Benchmark for SiI4 (Pa-3)

Cohesive energy
- calculated, r2SCAN+rVV10: 2.53 eV/atom
- calculated, diffusion Monte Carlo on cohesion (with LDA's fixed nodes): 2.43 eV/atom
- calculated, r2SCAN: 2.37 eV/atom
- calculated, diffusion Monte Carlo, on the r2SCAN+rVV10 structure: 2.47 eV/atom
- experiment: 2.18 eV per atom (heats of formation)

Volume
- calculated, HSE06: 54.51 Å³/atom
- calculated, PET-OMat (a learned potential that was trained on PBE), at its own relaxed structure and not DFT's: 56.9 Å³/atom
- calculated, r2SCAN+D3: 42.68 Å³/atom
- calculated, LAK: 44.54 Å³/atom
- calculated, PBEsol: 42.33 Å³/atom
- calculated, rVV10: 41.09 Å³/atom
- calculated, r2SCAN+rVV10: 41.6 Å³/atom
- calculated, LDA: 37.55 Å³/atom
- calculated, r2SCAN: 46.58 Å³/atom
- calculated, BEEF-vdW: 51.7 Å³/atom
- calculated, vdW-DF3-opt2: 40.26 Å³/atom
- calculated, PBE: 56.46 Å³/atom
- calculated, vdW-DF-cx: 40.68 Å³/atom
- calculated, PBE0: 54.65 Å³/atom
- experiment: 42.98 Å³/atom (diffraction)

Lattice constant a
- calculated, HSE06: 12.97 Å
- calculated, PBEsol: 11.92 Å
- calculated, LDA: 11.45 Å
- calculated, HSE06+D3: 11.63 Å
- calculated, LAK: 12.12 Å
- calculated, vdW-DF3-opt2: 11.72 Å
- calculated, r2SCANh: 12.31 Å
- calculated, r2SCAN+D3: 11.95 Å
- calculated, rVV10: 11.8 Å
- calculated, PBE0: 12.98 Å
- calculated, r2SCAN: 12.3 Å
- calculated, PBE: 13.12 Å
- calculated, optB88-vdW: 11.86 Å
- calculated, optB86b-vdW: 11.8 Å
- experiment: 12.01 Å (cubic)
- experiment: 11.9 Å (cubic, DI_1 type, single crystal)
- experiment: 11.99 Å (cubic, X-ray diffraction)

Formation energy
- calculated, vdW-DF2: -0.314 eV/atom
- calculated, HSE06: -0.461 eV/atom
- calculated, PET-OMat (a learned potential that was trained on PBE), at its own relaxed structure and not DFT's: -0.38 eV/atom
- calculated, r2SCAN: -0.432 eV/atom
- calculated, vdW-DF3-opt2: -0.309 eV/atom
- calculated, PBEsol: -0.33 eV/atom
- calculated, LDA: -0.302 eV/atom
- calculated, rev-vdW-DF2: -0.317 eV/atom
- calculated, PBE0: -0.462 eV/atom
- calculated, rVV10: -0.295 eV/atom
- calculated, PET-MAD (a learned potential that was trained on r2SCAN), at its own relaxed structure and not DFT's: -0.433 eV/atom
- calculated, MACE-MPA-0 (a learned potential that was trained on PBE), at its own relaxed structure and not DFT's: -0.371 eV/atom
- calculated, BEEF-vdW, with its ensemble's spread: -0.384 eV/atom
- calculated, r2SCAN0: -0.488 eV/atom
- experiment: -45.3 kcal/mol, or -0.393 eV/atom (formation enthalpy, 298 K)

Density
- calculated, r2SCAN: 3.82 g/cm³
- experiment: 4.198 g/cm³ (cubic, 194 K)
- experiment: 4.2 g/cm³